PBEsol predicts that ordered Hf0.5Zr0.5N (#187) (uniaxial strain ∥ [1-100]: -0.8%) has a DOS near EF (about ±0.2 eV) of 0.262 states/eV per atom, an energy difference ΔE with respect to the unstrained lattice of 1.094 meV atom⁻¹ and a tension-positive uniaxial stress of -3.682 GPa.
PBEsol gives ordered Hf0.75Ti0.25N (#166) (+2.4% (10-10) biaxial strain, out-of-plane dimension fixed) a DOS near EF (about ±0.2 eV) of 0.331 states/eV per atom, an energy difference ΔE with respect to the unstrained lattice of 25.46 meV atom⁻¹ and a mean in-plane stress σ∥ (positive = tensile) of 14.51 GPa.
In the lab, unstrained CaMnBi2 (P4/nmm) shows an ordered moment of 3.68 μB (single crystal, for Mn, 50 K, single-crystal neutron diffraction). PBEsol predicts that CaMnBi2 (P4/nmm) (-3% biaxial strain in the (110) plane) has a DOS near EF (about ±0.2 eV) of 0.401 states/eV per atom, a largest local spin magnetic moment μ_spin of 3.549 μ_B, an energy difference ΔE with respect to the unstrained lattice of 15.78 meV atom⁻¹ and a mean in-plane stress σ∥ (positive = tensile) of -3.116 GPa.
RPBE predicts that RhPt (R-3m) (+1.12% shear strain between [0001] and [11-20]) has a DOS near EF (about ±0.2 eV) of 1.871 states/eV per atom, an average band velocity magnitude at EF of 3.932 10⁵ m/s, an energy difference ΔE with respect to the unstrained lattice of 0.626 meV atom⁻¹ and a σ_shear of 1.133 GPa.
LDA gives NiHg4 (Im-3m) (at 6 GPa) (remark: doubtful) a DOS near EF (about ±0.2 eV) of 0.293 states/eV per atom.
PBEsol gives Ge2Ga2Te5 (#164) a DOS near EF (about ±0.2 eV) of 0.374 states/eV per atom.
r2SCAN gives manganese nickel nitride (#123) a DOS near EF (about ±0.2 eV) of 0.699 states/eV per atom, a spin polarisation in the vicinity of the Fermi level of -37.43 % and a largest local spin magnetic moment μ_spin of 3.311 μ_B.
MS2 gives Ge2SbGaTe5 (#156) (ε_biax = +1.6% in the (0001) plane) (remark: doubtful) a DOS near EF (about ±0.2 eV) of 0.232 states/eV per atom.
rSCAN gives AgIn2Ge2 (#141) (remark: doubtful) a DOS near EF (about ±0.2 eV) of 0.387 states/eV per atom.
PBEsol gives cubic Laves phase LuAl2 (Fd-3m) (remark: doubtful) a DOS near EF (about ±0.2 eV) of 0.626 states/eV per atom.
PBEsol predicts that Mn3Pd (Pm-3m) (remark: not the ground state) has a DOS near EF (about ±0.2 eV) of 1.246 states/eV per atom, an average band velocity magnitude at EF of 3.196 10⁵ m/s, a spin polarisation in the vicinity of the Fermi level of 17.60 %, a modulus of rigidity (Hill average) of 167.4 GPa, a Young's modulus E in the Hill approximation of 416.7 GPa and a stiffness matrix element C11 of 419.7 GPa.
PBEsol gives PtPd4 (R-3m) (+1% uniaxial strain along [0001]) a DOS near EF (about ±0.2 eV) of 1.999 states/eV per atom, an energy difference ΔE with respect to the unstrained lattice of 0.924 meV atom⁻¹ and a tension-positive uniaxial stress of 2.088 GPa.